PET-OMat-S (machine-learned potential) run on TaWRe2P4 (tantalum tungsten rhenium phosphide) (Fmm2, #42) (remark: without LO-TO splitting) finished: top zone-centre optical mode = 431 cm-1
DFT-PBEsol run on ordered Cd0.8Mg0.2S0.8Se0.2 (R3m, #160), ε_biax = +2.4% in the (11-20) plane, all other strains zero (remark: without LO-TO splitting) finished: top zone-centre optical mode = 336 cm-1
PET-OMat-S+D3(BJ) (machine-learned potential) run on ordered Ag2ZrSe1.5S1.5 (Cm, #8) (remark: without LO-TO splitting) finished: top zone-centre optical mode = 353 cm-1
DFT-PBEsol run on zirconium monotelluride (ZrTe) (P-6m2, #187), -1.5% strain applied along the [11-20] axis (remark: without LO-TO splitting) finished: top zone-centre optical mode = 212 cm-1
DFT-r2SCAN run on caesium chloride (CsCl) (P63/mmc, #194) (remark: without LO-TO splitting) finished: top zone-centre optical mode = 139 cm-1 [measured: CsCl (Pm-3m): highest zone-centre phonon 101 cm⁻¹ (film, far-infrared transmission)]
PET-OMAD-S (machine-learned potential) run on Ti2ZrC (titanium zirconium carbide) (P63/mmc, #194) (remark: without LO-TO splitting) finished: top zone-centre optical mode = 641 cm-1
DFT-PBEsol run on LaNiAl4Ge2 (R-3m) (remark: without LO-TO splitting) finished: top zone-centre optical mode = 329 cm-1
PET-OMat-S (machine-learned potential) run on yttrium orthochromite (YCrO3) (R-3c, #167), using the LaCrO3 cell parameters (remark: without LO-TO splitting) finished: top zone-centre optical mode = 616 cm-1
SOGGA11 run on intermetallic MgTiPtPd (F-43m, #216) (remark: without LO-TO splitting) finished: top zone-centre optical mode = 287 cm-1
DFT-PBEsol run on Ta2WNb2C5 (tantalum tungsten niobium carbide) (P3m1, #156) (remark: without LO-TO splitting) finished: top zone-centre optical mode = 707 cm-1
PET-OMat-S (machine-learned potential) run on intermetallic Y2Rh2In (Immm, #71) (remark: without LO-TO splitting) finished: top zone-centre optical mode = 187 cm-1
DFT-PBEsol run on intermetallic TaTi2W3 (P4/mmm, #123) (remark: without LO-TO splitting) finished: top zone-centre optical mode = 263 cm-1